Computed values

* Li3Ca in Pm-3m: DFT-PBEsol density 0.950 g/cm³, mean distance to the nearest neighbour 3.351 Å, lattice constant a 4.739 Å, mean distance from Ca to its 12 nearest neighbours 3.351 Å, mean distance from Li to its 12 nearest neighbours 3.351 Å
* VNiSi in F-43m, (110) surface, 5.8 Å film: DFT-r2SCAN (remark: doubtful: it includes the strain energy of another functional's geometry) surface energy 2.12 J/m2
* tetragonal ordered Ge2.5Si0.5N4 in I-4, neutral point defect V_N (next to 3 Ge), calculated in a cell of 28 atoms: DFT-PBE net spin moment of the cell 1 μB, largest spin moment on one atom 0.227 μB
* orthorhombic MgGeN2(1 0 0) surface, 13.7 Å slab: AM05 calculated band gap 1.48 eV [measured: MgGeN2 (Pna21): band gap = 4.28 eV (film, optical transmittance)]
* rhombohedral ScBiAl2O6 in R3, neutral point defect V_Al (site 2 of 2), 40-atom supercell, referenced to the pure elements: WC (remark: doubtful: it includes the strain energy of another functional's geometry) formation energy 9.55 eV
* trigonal Co2Pd(11-20) surface in P-3m1, 6.4 Å slab: DFT-PBEsol magnetic moment 1.30 μB/atom
* tetragonal YSi2TaO8 in I-4, neutral point defect V_Si (site 1 of 2), calculated in a cell of 24 atoms: r2SCAN+rVV10 calculated widest gap near the Fermi level 2.229 eV, calculated gap between filled and empty levels 0.904 eV
* rhombohedral ordered Ga0.5Al0.5P in R3m: DFT-PBE lattice constant a 3.893 Å, lattice constant c 19.07 Å, density 3.157 g/cm³, mean distance to the nearest neighbour 2.382 Å, mean distance from Ga to its 4 nearest neighbours 2.387 Å
* marcasite-type OsP2, neutral point defect V_P, calculated in a cell of 24 atoms: DFT-PBEsol calculated widest gap near the Fermi level 0.551 eV, calculated gap between filled and empty levels 0.000 eV [measured: undoped OsP2 (Pnnm): band gap = 1.2 eV (powder, 300 K, optical reflectance)]
* monoclinic CdBiS2Br(1 0 0) surface in C2/m, 19.9 Å slab: HSE06@PBE calculated smallest direct gap 1.704 eV
* orthorhombic RbYCdAs2(0 1 0) surface in Cmc21, 7.5 Å slab: DFT-PBEsol electron affinity 2.94 eV
* CrOBr, isolated sheet: DFT-HSE06 calculated band gap 2.99 eV
* RbAlO2 in Pna21, (100) surface, 8.5 Å film: DFT (LDA) (remark: doubtful: it includes the strain energy of another functional's geometry) surface energy 0.72 J/m2
* hexagonal close-packed Ir: DFT-r2SCAN density of states within about 0.4 eV of the Fermi level 1.162 states/eV per atom
* IrCo2Ni3Al6 in I4/mmm, neutral Al-on-Ni antisite (14-fold site), 24-atom cell: LAK density of states within about 0.4 eV of the Fermi level 0.269 states/eV per atom, spin polarisation near the Fermi level 14.08 %
* InN in F-43m, (110) surface, 10.7 Å film: MACE-MPA-0 (machine-learned potential) surface energy 1.28 J/m2
* orthorhombic TaW(0 1 0) surface in Cmmm, 18.5 Å slab: DFT-PBE density of states within about 0.2 eV of the Fermi level 0.838 states/eV per atom
* trigonal In2AlPSb2(11-20) surface in P3m1, 6.5 Å slab: DFT (LDA) ionization potential 5.13 eV
* γ''-Ni3Nb: DFT-PBE volume 12.4 Å³/atom [measured: volume = 12.14 Å³/atom (diffraction)]
* orthorhombic ordered PtGe0.5Si0.5 in Pmn21: WC density of states within about 0.2 eV of the Fermi level 0.227 states/eV per atom
* trigonal Cd2ZnTe3 in P3m1: PW91 calculated band gap 0.55 eV
* tetragonal ordered Hf0.25Zr0.25Ti0.5O2 in P-4m2: PBEsol0 (remark: doubtful: it includes the strain energy of another functional's geometry) energy of mixing from HfZr3O8 and HfTi3O8 in the P-4m2 structure 33.42 meV/atom
* monoclinic ordered MoS1.5Se0.5 in P21/m, isolated sheet, 1-layer-thick film: MACE-MPA-0+D3(BJ) (machine-learned potential) cleavage energy 0.55 J/m2
* Ni2GeSi in P21: RPBE calculated band gap 0.00 eV